Calculated properties

NbSbO5 (C2/c); a fit to the RPA's screening (on r2SCAN's bands); screening parameter μ 1.39 Å⁻¹
rock salt hafnium monocarbide; r2SCAN; E_f -1.10 eV/atom; vs experimental value: formation enthalpy = -230.3 kJ/mol (B1, 298 K)
PrRh6Ge4 (10-11) surface (P-6m2); r2SCAN; surface energy 1.77 J m⁻²
MgNiAl3 (P4/mmm); r2SCAN; mass density 3.57 g/cm³; signed distance to the hull of all other phases (positive above) 81 meV/atom; E_coh 3.68 eV/atom; Fermi-level density of states 0.38 per eV per atom
ZrGeTe4 (Cmc2_1), temperature: 600, bands: hse06, carriers: electrons, doping: 19; AMSET without the carriers' screening of phonons (r2SCAN's bands fitted to HSE06's, with spin-orbit coupling); AMSET thermopower at n = 10¹⁹ cm⁻³ and T = 600 K -348 μV K⁻¹; peak n-type thermoelectric power factor S²σ at 600 K from AMSET 22.7 μW/(cm K²); peak n-type thermoelectric power factor S²σ at 600 K along the most favorable axis, from AMSET 41.7 μW/(cm K²); n-type power factor anisotropy at 600 K (AMSET, best-axis peak over worst-axis value at the same doping) 3.4; zT_max (n-type, 600 K, assumed κ_lat) 0.85
TaNb4C5 (Immm); the Boltzmann equation for a metal (on r2SCAN's electron-phonon coupling, with PBEsol's spin-orbit correction); electronic mean free path ℓ at room temperature from r²SCAN, with any spin–orbit coupling correction included 3.2 nm; phonon-limited electrical resistivity at room temperature (r2SCAN, including any spin-orbit correction) 24.38 uOhm cm; r2SCAN resistivity of a square wire of width 8 nm at room temperature, including any spin-orbit correction 28.0 uOhm cm; r2SCAN Drude scattering time τ of electrons at room temperature, including any SOC correction 3.7 fs; ratio of the largest to the smallest principal resistivity 1.07; phonon contribution to the resistivity at room temperature along the best-conducting axis 23.45 uOhm cm
Nb8Os (101) surface (I4/mmm); r2SCAN; vacuum work function 3.61 eV
GaThSbO6 (P312); Boltzmann equation in r2SCAN; off-diagonal share of the lattice thermal conductivity at room temperature from r2SCAN Boltzmann transport 2.32 %; highest-to-lowest directional ratio of lattice thermal conductivity κ_l at room temperature obtained by solving the BTE with r2SCAN force constants 1.01; smallest eigenvalue of the κ_L tensor at room temperature (r2SCAN-BTE) 9.93 W/mK; r2SCAN BTE mode-averaged phonon linewidth normalized by frequency at room temperature 1.44 %; orientation-averaged phonon thermal conductivity at room temperature from r²SCAN Boltzmann transport calculations 9.97 W/mK; direction-averaged κ_L (r2SCAN, 300 K, 20 nm grains) 3.69 W/mK
AgZnGaS3 (101) surface (P2_1); r2SCAN+rVV10; ionization potential (IP) 5.94 eV
La4Bi2O9 (P1); perturbation theory (r2SCAN); ion-clamped dielectric constant passed to AMSET 4.1
Zn2SnGeP4 (I-4); r2SCAN; compression modulus 79 GPa
Cd3Te2Se (Imm2); r2SCAN+rVV10; compression modulus 46 GPa
Li3IrIn4 (I4/mmm); r2SCAN+rVV10; E_f -0.35 eV/atom
Mg6Cu16Si7 (Fm-3m); r2SCAN; net magnetic moment μ 0.00 μB/atom
Ba3In (P6_3/m); r2SCAN; volume 48.5 Å^3/atom
Heusler Rh2MnPb; r2SCAN; net magnetic moment μ 1.26 μB/atom; vs experimental value: net moment = 1.03 μB/atom
mercury ferrite (HgFe2O4) (Fd-3m); r2SCAN+U; highest magnetic moment on any atom 4.01 Bohr magnetons; magnetic polarization J 0.00 T; energy of the lowest non-ferromagnetic order relative to the ferromagnetic state -29 meV per magnetic atom
alpha-potassium nitrate; r2SCANh; calculated E_g 4.61 eV
Ni5Ge (Cmmm); r2SCAN; volume 10.9 Å^3/atom
CaZn4O5 (P3m1); HSE06; lattice thermal conductivity along the most conductive direction at room temperature from the Boltzmann transport equation with HSE06 17.98 W/mK
magnesium tetraphosphide (MgP4) (P2_1/c); r2SCAN+rVV10; E_f -0.40 eV/atom
spinel MgSc2Te4 (310) surface; r2SCAN; surface energy 0.49 J m⁻²
PbZrO4 (P2/c), temperature: 300, grain: 20; Boltzmann equation in r2SCAN; orientation-averaged phonon thermal conductivity at room temperature from r²SCAN Boltzmann transport calculations 8.94 W/mK; smallest eigenvalue of the κ_L tensor at room temperature (r2SCAN-BTE) 6.99 W/mK; highest-to-lowest directional ratio of lattice thermal conductivity κ_l at room temperature obtained by solving the BTE with r2SCAN force constants 1.50; r2SCAN BTE mode-averaged phonon linewidth normalized by frequency at room temperature 1.75 %; off-diagonal share of the lattice thermal conductivity at room temperature from r2SCAN Boltzmann transport 4.06 %; direction-averaged κ_L (r2SCAN, 300 K, 20 nm grains) 3.6 W/mK
skippenite (Bi2TeSe2); Boltzmann equation in r2SCAN+rVV10; off-diagonal share of the lattice thermal conductivity at room temperature from r2SCAN Boltzmann transport 7.02 %; highest-to-lowest directional ratio of lattice thermal conductivity κ_l at room temperature obtained by solving the BTE with r2SCAN force constants 2.75; smallest eigenvalue of the κ_L tensor at room temperature (r2SCAN-BTE) 0.79 W/mK; r2SCAN BTE mode-averaged phonon linewidth normalized by frequency at room temperature 3.41 %; orientation-averaged phonon thermal conductivity at room temperature from r²SCAN Boltzmann transport calculations 1.71 W/mK; vs experimental value: thermal conductivity = 1.45 W/(m K) (total, n-type)
CaCu3Mn2Ru2O12 (001) surface (C2/m); r2SCAN; surface energy 1.48 J m⁻²
M'-type thulium tantalate (010) surface; r2SCAN+rVV10 (remark: 4f levels left out); ionization potential (IP) 8.07 eV
HgBe2Te3 (Cc); HSE06; net magnetic moment μ 0.00 μB/atom
SrCa(O2)2 (C2); r2SCAN; mass density 3.83 g/cm³; signed distance to the hull of all other phases (positive above) 13 meV/atom; E_coh 4.64 eV/atom
CsScTe2 (10-17) surface (R-3m); r2SCAN; surface energy 0.27 J m⁻²
ZnInAlS4 (R3m); HSE06; calculated E_g 1.47 eV
Na2CaP4O12 (P4/nbm); r2SCAN, of the electrons alone, at long wavelengths; refractive index (RI) 1.581; birefringence 0.045
Ge2AsTe4 (C2/m); G0W0 from r2SCAN; reduction in band dispersion at E_F by G₀W₀ corrections to r²SCAN -3 %; occupied bandwidth from G₀W₀ on top of r²SCAN 5.63 eV; G_0W_0(r²SCAN) QP spectral weight Z at the Fermi energy 0.721